{"formula": "Na(H3PO4)(HSO4)", "sg": "P21", "xc": "r2SCAN", "index of refraction (polarization at polar angle 29° from z, azimuth 0° from x)": 1.480, "refractive index for polarisation parallel to the b-axis": 1.525, "index of refraction (polarization at polar angle 61° from z, azimuth 180° from x)": 1.528}
{"formula": "trigonal ordered Ge₀.₇₅Si₀.₂₅O₂", "sg": "P3₂21", "xc": "r2SCAN", "refractive index n⊥ for polarisation normal to c": 1.662, "nc": 1.684}
{"formula": "orthorhombic Ga1 N1 O2 Zn2", "sg": "Cmc2₁", "xc": "r2SCAN", "refractive index na (E ∥ a)": 2.150, "refractive index for polarisation parallel to the b-axis": 2.164, "nc": 2.191}
{"formula": "hexagonal Mg2 O8 Ti3", "sg": "P6₃mc", "xc": "r2SCAN", "refractive index n⊥ for polarisation normal to c": 2.283, "nc": 1.822}
{"formula": "orthorhombic As1 Ca1 Mg1 Sb1 Sr1", "sg": "Cmc2₁", "xc": "r2SCAN", "refractive index na (E ∥ a)": 2.907, "refractive index for polarisation parallel to the b-axis": 2.898, "nc": 2.850}
{"formula": "tetragonal Ag2 Be1 S4 Sn1", "sg": "I-4", "xc": "r2SCAN", "refractive index n⊥ for polarisation normal to c": 2.592, "nc": 2.557}
{"formula": "rhombohedral Bi1 La1 O3", "sg": "R3c", "xc": "r2SCAN", "refractive index n⊥ for polarisation normal to c": 2.272, "nc": 2.225}
{"formula": "Ti2Ru3Sb2", "sg": "R3m", "xc": "r2SCAN", "refractive index n⊥ for polarisation normal to c": 4.975, "nc": 4.900}
{"formula": "hexagonal platinum disulphide", "sg": "P6₃mc", "xc": "r2SCAN and r2SCAN+rVV10", "refractive index n⊥ for polarisation normal to c": 3.865, "nc": 2.741}
{"formula": "LiCdPO4", "sg": "Pna21", "xc": "r2SCAN", "refractive index na (E ∥ a)": 1.714, "refractive index for polarisation parallel to the b-axis": 1.680, "nc": 1.706}
{"formula": "Mg2CdTe3", "sg": "Cc", "xc": "r2SCAN", "refractive index for polarisation parallel to the b-axis": 2.371, "index of refraction (polarization at polar angle 85° from z, azimuth 0° from x)": 2.373, "index of refraction (polarization at polar angle 5° from z, azimuth 180° from x)": 2.379}
{"formula": "monoclinic ordered Zr₀.₅Ti₀.₅S₃", "sg": "Pm", "xc": "r2SCAN and r2SCAN+rVV10", "refractive index nz for z-polarised light": 2.432, "refractive index na (E ∥ a)": 2.902, "refractive index for polarisation parallel to the b-axis": 3.219}
{"formula": "triclinic Au2 Ba1 S3 Se1 Si1", "sg": "P1", "xc": "r2SCAN and r2SCAN+rVV10", "index of refraction (polarization at polar angle 67° from z, azimuth −91° from x)": 2.380, "index of refraction (polarization at polar angle 24° from z, azimuth 103° from x)": 2.446, "index of refraction (polarization at polar angle 85° from z, azimuth 1° from x)": 2.612}
{"formula": "tetragonal ordered Mg₀.₄Cd₀.₆Se", "sg": "I-4m2", "xc": "r2SCAN", "refractive index n⊥ for polarisation normal to c": 2.331, "nc": 2.315}
{"formula": "trigonal Ga5 O14 Sn1 Y3", "sg": "P321", "xc": "r2SCAN", "refractive index n⊥ for polarisation normal to c": 1.917, "nc": 1.960}
{"formula": "monoclinic Cd1 S3 Zn2", "sg": "Cc", "xc": "r2SCAN", "index of refraction (polarization at polar angle 26° from z, azimuth 180° from x)": 2.332, "refractive index for polarisation parallel to the b-axis": 2.346, "index of refraction (polarization at polar angle 64° from z, azimuth 0° from x)": 2.347}
{"formula": "tetragonal Ag1 F6 Mg1 Y1", "sg": "P4₂nm", "xc": "r2SCAN", "refractive index n⊥ for polarisation normal to c": 1.491, "nc": 1.526}
{"formula": "orthorhombic La2 O6 W1", "sg": "P2₁2₁2₁", "xc": "r2SCAN", "refractive index na (E ∥ a)": 2.118, "refractive index for polarisation parallel to the b-axis": 2.085, "nc": 2.093}
{"formula": "tetragonal ordered ZnSn₀.₅Ge₀.₅P₂", "sg": "I-4", "xc": "r2SCAN", "refractive index n⊥ for polarisation normal to c": 3.246, "nc": 3.266}
{"formula": "monoclinic lithium rubidium molybdate", "sg": "Cc", "xc": "r2SCAN", "index of refraction (polarization at polar angle 78° from z, azimuth 180° from x)": 1.587, "refractive index for polarisation parallel to the b-axis": 1.592, "index of refraction (polarization at polar angle 12° from z, azimuth 0° from x)": 1.593}
{"formula": "monoclinic O9 Pb3 Ti2 Zr1", "sg": "Cm", "xc": "r2SCAN", "index of refraction (polarization at polar angle 76° from z, azimuth 0° from x)": 2.395, "index of refraction (polarization at polar angle 14° from z, azimuth 180° from x)": 2.464, "refractive index for polarisation parallel to the b-axis": 2.465}
{"formula": "tetragonal Al1 Pt2 Sb1 Zr2", "sg": "I-42d", "xc": "r2SCAN", "refractive index n⊥ for polarisation normal to c": 3.975, "nc": 3.994}
{"formula": "MoTe2", "sg": "P-6m2", "xc": "r2SCAN", "refractive index n⊥ for polarisation normal to c": 4.325, "nc": 2.850, "measured": "MoTe2 (2H, P63/mmc): refractive index 4.84 (at 1550 nm, in the basal plane, spectroscopic ellipsometry), refractive index 3.3 (at 1550 nm, along c, spectroscopic ellipsometry)"}
{"formula": "tetragonal Cd5 O1 S4", "sg": "I-4m2", "xc": "r2SCAN", "refractive index n⊥ for polarisation normal to c": 2.381, "nc": 2.410}
{"formula": "RbAs", "sg": "P212121", "xc": "r2SCAN", "refractive index na (E ∥ a)": 3.045, "refractive index for polarisation parallel to the b-axis": 2.242, "nc": 2.233}
{"formula": "tetragonal Ag2 B1 In1 Se4", "sg": "I-4", "xc": "r2SCAN", "refractive index n⊥ for polarisation normal to c": 2.869, "nc": 2.848}
{"formula": "Cu2ZnSiSe4", "sg": "Pmn21", "xc": "r2SCAN", "refractive index na (E ∥ a)": 2.775, "refractive index for polarisation parallel to the b-axis": 2.840, "nc": 2.876}
{"formula": "trigonal barium zinc oxide", "sg": "P3₁21", "xc": "r2SCAN", "refractive index n⊥ for polarisation normal to c": 1.965, "nc": 1.977}
{"formula": "rhombohedral Bi2 O6 Sn1 Sr1", "sg": "R3", "xc": "r2SCAN", "refractive index n⊥ for polarisation normal to c": 2.277, "nc": 2.206}
{"formula": "rhombohedral P2 S6 Si1", "sg": "R3", "xc": "r2SCAN", "refractive index n⊥ for polarisation normal to c": 2.742, "nc": 2.107}
{"formula": "tetragonal silver tetrathiotungstate", "sg": "P-42m", "xc": "r2SCAN and r2SCAN+rVV10", "refractive index n⊥ for polarisation normal to c": 2.307, "nc": 2.073}
{"formula": "tetragonal Be1 C1 N2", "sg": "I-42d", "xc": "r2SCAN", "refractive index n⊥ for polarisation normal to c": 1.696, "nc": 2.185}